Computed values

According to PBEsol, hexagonal Hf2N2S (P63/mmc, hexagonal) has a cell length a of 3.557 Å, a cell length c of 12.63 Å, a ρ_calc of 10.01 g/cm^3 and an average nearest-neighbour interatomic distance of 2.234 Å.

At the PBEsol level, cubic Mo (Im-3m, cubic) shows an electronic density of states near the Fermi level (within about 0.2 eV) of 0.622 states/eV per atom, a mean Fermi speed of 7.971 10⁵ m/s, a modulus of rigidity (Hill average) of 124.7 GPa, an E_Hill of 326.0 GPa, a second-order elastic constant C11 of 493.5 GPa and a second-order elastic constant C12 of 175.0 GPa. In experiments on it, the shear modulus is 117 GPa (297 K), the Young's modulus is 325 GPa (bcc), the C11 is 460 GPa (single crystal, 293 K, ultrasonic) and the C12 is 163 GPa (body-centered cubic, quoted earlier experiment).

At the r²SCAN+D3(BJ)-ATM level, ZrSi2N4 (Pm) (remark: doubtful: it includes the strain energy of another functional's geometry) shows a heat of formation of -1.21 eV atom⁻¹.

At the PBEsol level, B2 AlCo (+1% biaxial strain in the (001) plane) shows a calculated E_g of 0.00 eV. Experiment gives unstrained AlCo (Pm-3m) a band gap of 0 eV (metallic, no gap).

At the PET-MAD-S 1.6 (machine-learned potential) level, NaScBi2Sb2 (Amm2) (remark: without LO-TO splitting) shows a highest phonon wavenumber at q = 0 (without LO–TO splitting) of 165 1/cm.

According to PBE, zincblende AlSb (remark: doubtful) has a static dielectric constant of 13.4. Experiment gives AlSb (F-43m) a static permittivity of 11 (300 K).

According to LDA, trigonal Al2LaYO6 (P-3m1, trigonal) (on the lattice of YLuAl2O6) (remark: doubtful) has an effective mass of electrons of 0.43 m_e.

According to PBE0, Cs2YAsSe (P-6m2) (+2% biaxial strain in the (0001) plane) (remark: doubtful: the step to a band edge, which was taken from another method's bands, may not hold here) has a calculated E_g (direct) of 1.259 eV.

According to PBEsol, MnFe3 (P4/mmm) has an average volume per atom of 10.8 Å³/atom.

At the rSCAN level, Ga3PAs2 (P3m1) shows an effective mass of electrons of 0.08 m_e.

At the PBE level, hexagonal TcN (P63/mmc, hexagonal) shows a heat of formation of 0.08 eV atom⁻¹.

According to PET-OMAD-S (machine-learned potential), SiC2 (P-3m1) (+1% biaxial strain in the (0001) plane, other dimensions held) (remark: without LO-TO splitting) has a highest phonon wavenumber at q = 0 (without LO–TO splitting) of 1139 1/cm.

At the r2SCAN level, monoclinic PtNi3Si4 (Pm, monoclinic) shows an electronic density of states near the Fermi level (within about 0.2 eV) of 0.273 states/eV per atom.

At the SevenNet-0 (machine-learned potential) level, rhombohedral CdPbSe2 (R-3m, rhombohedral) (remark: without LO-TO splitting) shows a highest phonon wavenumber at q = 0 (without LO–TO splitting) of 158 1/cm.

According to PBE, Ba2ZrNbO6 (P4/mmm) (-4.5% uniaxial strain along [001]) has an electronic density of states near the Fermi level (within about 0.2 eV) of 0.208 states/eV per atom, a strain energy E_s of 27.61 meV/atom and a uniaxial stress (tension positive) of -14.15 GPa.

According to r2SCAN, monoclinic Zn2MgO3 (Cm, monoclinic) (+1.2% biaxial strain in the (100) plane) has an effective mass of electrons of 0.26 m_e.